Formula & Space group & Case & Theory & Remark & Result & experiment \\
\hline
face-centered cubic Co & - & ferromagnetic configuration & DFT (PBE) & - & magnetic moment per atom 1.66 Bohr magnetons per atom & Co (fcc, Fm-3m): saturation moment per atom = 1.8 μB \\
B11 CuTi & - & - & DFT (PBE) & - & lowest optical phonon frequency at Γ (imaginary shown as negative) 172.3 1/cm & - \\
YSc2Al2N5 & R-3m & - & PET-MAD-S 1.6 (machine-learned potential) & - & bulk modulus B 203 GPa & - \\
Co$_3$Mn & R-3m, No. 166 & - & DFT (PBE) & - & calculated E$_{gap}$ 0.00 eV & - \\
CN$_2$Nb$_3$ & Pmmm, No. 47 & - & DFT (PBEsol) & doubtful: it includes the strain energy of another functional's geometry & energy relative to the Pmmn ordering 2.668 meV/atom & - \\
N$_2$TaV & P4/mmm, No. 123 & - & DFT (PBE) & - & density of electronic states g(E) within roughly 0.2 eV on either side of the Fermi level 0.761 states/eV per atom; average electron speed at the Fermi level 4.738 10⁵ m/s & - \\
NaIn5S8 & F-43m & - & DFT (PBE) & - & lowest optical phonon frequency at Γ (imaginary shown as negative) 32.36 1/cm & - \\
SiGe3S8 & C2 & - & LAK & doubtful: it includes the strain energy of another functional's geometry & E$_{form}$ -0.47 eV/atom & - \\
ScGa2AlN4 & P-42m & at 12 GPa & DFT (PBEsol) & - & lowest optical phonon frequency at Γ (imaginary shown as negative) 180.5 1/cm; mean high-frequency relative permittivity 5.869 & - \\
CuNiSn$_2$ & Pmma, No. 51 & - & LAK & doubtful: it includes the strain energy of another functional's geometry & E$_{form}$ 0.07 eV/atom & - \\
AuS$_2$Sb & C2/m, No. 12 & P = 0.5 GPa & PBE+D3 & - & electronic density of states at the Fermi level N(E$_F$) 0.226 states/eV per atom; average electron speed at the Fermi level 8.431 10⁵ m/s & - \\
CdMg$_2$O$_4$Zn & Pm, No. 6 & ε$_{biax}$ = +1.6% in the (001) plane & r2SCAN meta-GGA & - & calculated smallest valence-to-conduction band gap at the same k-point 1.595 eV & - \\
N$_2$TaW & Pmm2, No. 25 & Pmm2 ordered phase, 50% dissimilar pairs & PET-MAD-S 1.6 (machine-learned potential) & - & relative energy vs. the Pmm2 ordering with 33% heteroatomic pairs 2.708 meV/atom & - \\
B2 YZn & - & - & DFT (PBE) & - & density of electronic states g(E) within roughly 0.2 eV on either side of the Fermi level 1.129 states/eV per atom; average electron speed at the Fermi level 3.041 10⁵ m/s; arithmetic mean of the Voigt and Reuss shear moduli 33.20 GPa; aggregate Young's modulus Y (VRH) 84.26 GPa; C11 90.28 GPa; C12 45.99 GPa & C11 = 99.7 GPa (single crystal, single-crystal measurement), C12 = 46.5 GPa (single crystal, single-crystal measurement) \\
GeO & - & free-standing 2D crystal & DFT (PBE) & without LO-TO splitting & highest optical phonon frequency at Γ 543 1/cm & - \\
2H-Si$_{0.5}$Ge$_{0.5}$ & - & ε$_{biax}$ = -0.8% in the (0001) plane & DFT (PBEsol) & - & out-of-plane strain normal to (0001) 0.247 % & - \\